First-principles data

With PET-OMAD-S (machine-learned potential), we obtain for TaNbBi2 [Pc] an atomic volume of 22.4 A^3/atom.
Experiment gives KCl (Fm-3m) at ambient pressure a volume of 30.94 Å³/atom (diffraction). Calculations on rock-salt KCl (at a pressure of 4 GPa) with r2SCAN yield an atomic volume of 26.9 A^3/atom.
Calculations on tetragonal PbF<sub>4</sub> [I4/mmm] (at a pressure of 2 GPa) with PBE+D3(BJ) (remark: without LO-TO splitting) yield a highest Γ-point phonon frequency of 585 cm^-1.
With vdW-DF-cx, we obtain for monoclinic Hf<sub>2</sub>CN [C2/m] (same cell size and shape as Nb<sub>2</sub>CN) a N(E) within ~0.2 eV of E<sub>F</sub> of 0.213 states/eV per atom.
With AM05, we obtain for monoclinic Sn<sub>5</sub>Si<sub>3</sub> [Cm] an atomic volume of 28.8 A^3/atom.
With PBE+U, we obtain for hexagonal Gd<sub>5</sub>Pd<sub>3</sub>Ni<sub>6</sub>As<sub>7</sub> [P-6] a magnetization M of 1.68 μB per atom.
Calculations on a 2D form of BO<sub>2</sub>N (uniaxially strained in-plane by -0.5%, normal to a shortest lattice vector) with PBEsol yield a softest optical mode frequency at q = 0 (negative if unstable) of 209.3 cm^-1.
Calculations on a sheet of MoTiS2Te2 with r2SCAN+rVV10 (remark: doubtful) yield a workfunction of 4.82 eV.
Calculations on cubic SiSn [Pm-3m] with optB88-vdW (remark: doubtful: it includes the strain energy of another functional's geometry) yield a ΔH<sub>f</sub> of 0.53 eV per atom.
Calculations on orthorhombic NaFeF<sub>3</sub> [Cmcm] (FM spin arrangement) with PW91 (remark: doubtful: the gap is so narrow that the bands may be crossed or inverted) yield a calculated VBM–CBM gap of 0.12 eV.
Experimentally, BiVO4 (Pbcn) has a volume of 13.51 Å³/atom (diffraction). Calculations on BiVO4 [Cmmm] with vdW-DF-cx yield an atomic volume of 13.0 A^3/atom.
Calculations on trigonal W<sub>2</sub>Mo<sub>2</sub>SeTe<sub>7</sub> [P3m1] (-3% isotropic strain within the (0001) plane) with HSE06@PBE yield a calculated minimum vertical band gap of 1.295 eV.
With PBEsol, we obtain for ZrTi2N3 [P-3m1] (-3% biaxial strain in the (10-10) plane) a N(E) within ~0.2 eV of E<sub>F</sub> of 0.347 states/eV per atom, an elastic strain energy of 34.80 meV atom⁻¹ and a mean in-plane stress σ<sub>∥</sub> (positive = tensile) of -18.74 GPa.
Calculations on LaAuCdCu [F-43m] (at 6 GPa) with SevenNet-l3i5 (machine-learned potential) yield an atomic volume of 20.6 A^3/atom.
Calculations on AuSbS2 [C2/m] (at 2 GPa) with SCAN yield a calculated VBM–CBM gap of 0.00 eV.
With r2SCAN, we obtain for rhombohedral HgPbSTe [R3m] a D<sub>calc</sub> of 7.227 g/cm³, a mean distance to the closest neighbouring atom of 2.744 Å, a unit-cell edge length a of 4.853 Å, a lattice parameter c of 19.18 Å and a Pb-site bond length averaged over the 4 nearest neighbours of 2.873 Å.